When monoclinic GaAl₄As₂N₃ [C2, monoclinic] (at the lattice parameters of GaAl₄P₂N₃) is calculated with r2SCAN, the average nearest-neighbor distance is 1.997 Å and the mean distance between the arsenic site and the 4 closest atoms is 2.354 Å.
When GaAlAs2 [Pmn21] is calculated with HSE06, the calculated smallest valence-to-conduction band gap at the same k-point is 1.843 eV.
When hexagonal Ir₅In [P6̄2m, hexagonal] is calculated with PBEsol, the average DOS within approximately ±0.2 eV of the Fermi level is 0.910 states/eV per atom, the GH is 119.8 GPa, the Hill-averaged Young's modulus is 312.3 GPa, the elastic constant C11 is 425.4 GPa, the elastic constant C12 is 199.0 GPa and the elastic constant C13 is 156.7 GPa.
When rhombohedral SnAs₂Te₄ [R3̄m, rhombohedral] is calculated with r2SCAN (remark: doubtful: the gap is so narrow that the bands may be inverted), the direction-averaged hole mass mh (harmonic mean) is 0.121 mₑ.
When TiCoAl2 [P4/mmm] is calculated with LAK, the average DOS within approximately ±0.2 eV of the Fermi level is 0.667 states/eV per atom and the average electron speed at the Fermi level is 3.342 10⁵ m/s.
Experiment gives unstrained LaScO3 (Pnma) a band gap of 6.0 eV (onset of optical conductivity). When orthorhombic LaScO3 [Pnma] (+0.8% biaxial strain in the (001) plane) is calculated with HSE06, the calculated band gap Eg is 5.87 eV.
When tetragonal HfZrCu [P4/nmm, tetragonal] is calculated with PBEsol, the elastic constant C33 is 165.8 GPa, the elastic constant C44 is 69.88 GPa, the orientationally averaged unscreened plasma frequency is 3.797 eV, the ab-plane unscreened plasma frequency is 4.034 eV, the intraband plasma energy for polarisation parallel to the c axis is 3.274 eV and the (ρλ)_avg over directions is 16.20 10⁻¹⁶ Ω m².
When tetragonal MgAg₂SnSe₄ [P4̄2m, tetragonal] (+3% strain along [001], no Poisson relaxation) is calculated with PBEsol, the lowest optical phonon frequency at Γ (imaginary shown as negative) is 12.40 cm^-1.
When CaCd3O4 [Pm-3m] is calculated with HSE06 (remark: without LO-TO splitting), the maximum zone-center phonon frequency (no LO-TO splitting) is 403 cm^-1.
As measured, unstrained Cu2O (cuprite, Pn-3m) has a band gap of 2.17 eV. When cuprite (Cu₂O) (+3% shear deformation between [110] and [001]) is calculated with HSE06, the calculated band gap Eg is 1.93 eV.
When rhombohedral In₃Al₂P₄Sb [R3m, rhombohedral] ((0001)-plane biaxial strain: +3%) is calculated with r2SCAN, the V/N is 26.3 Å³ per atom.
We ran HSE06 on NaMg2AlS4 [I-42m] (+2.4% biaxial strain in the (100) plane) and found that its calculated smallest valence-to-conduction band gap at the same k-point is 4.452 eV.